In the lab, Ge (Fd-3m) shows a volume of 22.64 Å³/atom (298 K, diffraction).
Q: What does LDA give for hexagonal-diamond Ge (P63/mmc)?
A: The V/N is 22 Å3/atom.

Experimentally, bulk SiO2 (α-quartz, P3121) has a band gap of 8.9 eV.
Q: What does PBE0@PBE give for the (010) surface of SiO2 (Cc) (13.2 Å film)?
A: The computed VBM–CBM gap is 4.3 eV.

Task: estimate the PBE result for B-site C (C_B) in perovskite-type Rh3ScB (25% C doping).
Answer: density of states within about 0.4 eV of the Fermi energy 0.477 states/eV per atom

Q: What does MACE-MPA-0 (machine-learned potential) give for Sb-site Ge (Ge_Sb) (site 3 of 3) in trigonal Al2In4As3Sb3 (P3m1) (1 in every 9 substituted)?
A: The substitutional energy is 0.6 eV.